Simulation summary

When the (10-11) surface of trigonal Te (space group P3221) (5.3 Å film) is calculated with DFT-PBE, the work function is 4.5 eV. In experiments on Te (A8, P3121), the work function is 4.76 eV (photoelectric). When a (1 0 0)-oriented PbK2PCl surface (space group Cmmm, orthorhombic) (9.8 Å thick) is calculated with DFT-PBE (remark: doubtful), the work function is 2.8 eV. When BiSb3STe5 (space group Cm, monoclinic) is calculated with MACE-MPA-0 (machine-learned potential) (remark: doubtful: it includes the strain energy of another functional's geometry), the formation energy is -0.1 eV/atom. When BPS4 (space group I222, orthorhombic) (with +2.4% equibiaxial strain applied parallel to (001)) is calculated with r²SCAN+D3(BJ), the calculated widest gap near the Fermi level is 2.149 eV and the calculated gap between filled and empty levels is 2.149 eV. When unstrained BPS4 (alloy, Ibam) is measured, the band gap is 3.3 eV (UV-vis-NIR spectroscopy). We ran DFT-PBEsol on a (1 0 0)-oriented NiGdSi surface (space group P4/nmm, tetragonal) (4.0 Å thick) and found that its surface energy is 1.5 J/m2. We ran DFT (LDA) on a thin (110)-oriented layer of SrTe (thickness ~9 Å, Zn replacing the outermost Sr atoms) and found that its ionization potential is 5.8 eV. When a (10-10)-oriented delta-SnAu surface (3.8 Å thick) is calculated with SevenNet-l3i5 (machine-learned potential), the surface energy is 0.3 J/m2. When a (11-20)-oriented AgSbSeTe surface (space group P3m1, trigonal) (4.2 Å thick) is calculated with HSE06@PBE, the ionization potential is 5.5 eV. We ran DFT-r2SCAN on EuZn2P2 (space group P-3m1) (remark: doubtful) and found that its density of states within about 0.4 eV of the Fermi level is 0.386 states/eV per atom and its spin polarisation near the Fermi level is 79.15 %. We ran PBE+D3(BJ) on Se5S4 (space group P1, triclinic) and found that its mean distance from S to its 2 nearest neighbours is 2.268 Å. When a (1 1 0)-oriented SnKCsCl6 surface (space group F-43m, cubic) (7.4 Å thick) is calculated with PBE0@PBE, the calculated band gap is 4.9 eV. When a (0 0 1)-oriented rutile TiO2 surface (space group P42/mnm, tetragonal) (8.9 Å thick) is calculated with SevenNet-l3i5+D3(BJ) (machine-learned potential), the surface energy is 1.5 J/m2. In experiments on TiO2 (rutile, P42/mnm), the mean surface energy is 2.2 J/m² (calorimetry). When a (1 1 0)-oriented Cu2AgWTi surface (space group I4mm, tetragonal) (5.7 Å thick) is calculated with DFT-r2SCAN, the density of states within about 0.2 eV of the Fermi level is 1.160 states/eV per atom. We ran DFT-PBEsol on Ba3NBi (space group Pm-3m) and found that its lattice constant a is 5.494 Å. We ran LDA+SOC on the (111) surface of AuCu3-type ScIn3 (space group Pm-3m) (5.1 Å film) (remark: doubtful) and found that its density of states within about 0.2 eV of the Fermi level is 0.986 states/eV per atom. When neutral interstitial O in Mg3P2 (space group P-3m1, trigonal) (30-atom supercell, Mg-rich conditions) is calculated with DFT-r2SCAN (remark: doubtful), the formation energy is -2.6 eV.